First-principles data

Within LDA, barium-site calcium in BaMnGe (P4/nmm, tetragonal) (25% Ca substitution) is found to have a lattice constant a of 3.909 Å, a lattice constant c of 9.361 Å, a mean distance from the doped site to its 4 nearest neighbours of 2.993 Å and a change in volume per atom of -8.019 %.
Neutral antisite aluminum on the arsenic sublattice (next to 1 Al and 3 In) in In3AlP2As2 (R3m, rhombohedral) (pure-element reservoirs, 32-atom supercell) was studied in GGA-PBE (remark: doubtful), where its defect formation energy equals 2.27 eV.
A two-dimensional (2D) nanosheet of SnGeSe3S was studied in GGA-PBEsol, where its calculated band gap equals 0.24 eV.
The (010) facet of HfZrO4 (hafnium zirconate) (Pmmn, orthorhombic) (thickness t = 3.6 Å) was studied in GGA-PBEsol, where its electron affinity equals 2.63 eV.
Within HSE06, nitrogen-site oxygen (next to 2 B) in a sheet of AlBN2 (1 out of 16) is found to have an ionization potential of 2.28 eV.
LaMnSi (P4/nmm, tetragonal) was studied in AM05, where its density of states within about 0.2 eV of the Fermi level equals 0.795 states/eV per atom, its spin polarisation near the Fermi level equals -62.50 % and its largest spin moment on one atom equals 1.776 μB. Experimentally, it has an ordered moment of 3.27 μB (for Mn, at 1.4 K, by neutron diffraction, on a polycrystal).
The (11-20) facet of PtCoOSe (R3m, rhombohedral) (thickness t = 9.4 Å) was studied in revPBE, where its density of states within about 0.2 eV of the Fermi level equals 0.580 states/eV per atom.
Ba substituting for Rb in RbMgH3 (Pm-3m) (1 in 8) was studied in TPSS, where its calculated widest gap near the Fermi level equals 2.791 eV and its calculated gap between filled and empty levels equals 0.000 eV.
Fe3Ge (Pm-3m, cubic) was studied in r²SCAN, where its density of states within about 0.2 eV of the Fermi level equals 0.406 states/eV per atom, its mean Fermi velocity equals 5.178 10⁵ m/s, its spin polarisation near the Fermi level equals 9.29 % and its largest spin moment on one atom equals 2.708 μB. Experiment gives it an ordered moment of 2.2 μB (for Fe, magnetization and Mossbauer spectroscopy).
Within GGA-PBE, LiAgSnSb2 (P-4m2, tetragonal) is found to have a lattice constant a of 4.742 Å, a lattice constant c of 6.339 Å, a density of 5.558 g/cm³, a mean distance to the nearest neighbour of 2.836 Å and a mean distance from Sb to its 6 nearest neighbours of 2.886 Å.
The (10-11) facet of SnP3 (tin triphosphide) (R-3m, rhombohedral) (thickness t = 5.4 Å) was studied in PBE+D3, where its work function equals 4.00 eV.
A neutral Ni vacancy in L10 NiFe (P4/mmm) (32-atom cell, Ni-rich) was studied in r²SCAN (remark: doubtful: it includes the strain energy of another functional's geometry), where its defect formation energy equals 2.01 eV.
Within RPBE, the (0001) facet of Na3As-type trisodium antimonide (thickness t = 14.2 Å) is found to have an ionization potential of 2.74 eV. Measurements on Na3Sb (P63/mmc) find an ionisation energy of 3.1 eV (film, effective photoemission threshold of photocathode).
Within GGA-PBEsol, a neutral arsenic interstitial in Al4As3P (P-43m, cubic) (supercell of 64 atoms) is found to have a net spin moment of the cell of 1 μB and a largest spin moment on one atom of 0.268 μB.
The (110) facet of YSc2In2N5 (I4mm, tetragonal) (thickness t = 4.7 Å) was studied in revTPSS, where its electron affinity equals 3.44 eV.
Within r2SCAN+D3(BJ), VMo3Te4S4 (Pm, monoclinic) is found to have a density of 6.337 g/cm³, a mean distance to the nearest neighbour of 2.499 Å, a lattice constant a of 5.993 Å, a lattice constant b of 3.264 Å, a lattice constant c of 13.12 Å and a β of the conventional cell of 93.75 °.